Formula, Symmetry, System, experimental value, Method, Remark, Maximum zone-center phonon frequency (no LO-TO splitting) [cm⁻¹]
NaAlAsH, P63mc, on the lattice of NaAlPH, -, CAM-B3LYP, without LO-TO splitting, 1736
BiZnI, Cmcm, -, -, vdW-DF3-opt2, without LO-TO splitting, 183
PbZn3Se4, R3m, -, -, DFT (PBEsol), without LO-TO splitting, 219
RbMgCl3, Pm-3m, -0.5% biaxial strain in the (110) plane, -, PBEsol+D3, without LO-TO splitting, 303
ZrV3In2C2, P3m1, -, -, PET-MAD-S 1.6 (machine-learned potential), without LO-TO splitting, 638
In2O3, R-3, -, "In2O3 (cubic bixbyite, Ia-3): highest zone-centre phonon = 636.2 cm⁻¹ (single crystal, 10 K, Raman spectroscopy)", DFT (r2SCAN), without LO-TO splitting, 611
rhombohedral potassium metaniobate, R3m, -, highest zone-centre phonon = 600 cm⁻¹ (A1(TO) frequency), DFT (PBEsol), without LO-TO splitting, 568
Cu3RhPt2, P4/mmm, -, -, DFT (PBEsol), without LO-TO splitting, 253
Au2HgSiSe2Te2, Fmm2, -, -, DFT (r2SCAN), without LO-TO splitting, 368
ordered Sn0.2Si0.8C, I-4, -, -, DFT (r2SCAN), without LO-TO splitting, 829
Zr3SSe5, P3m1, -, -, rVV10, without LO-TO splitting, 296
ordered Sn0.375Ge0.25Si0.375, P3m1, 1 GPa, -, DFT (PBEsol), without LO-TO splitting, 370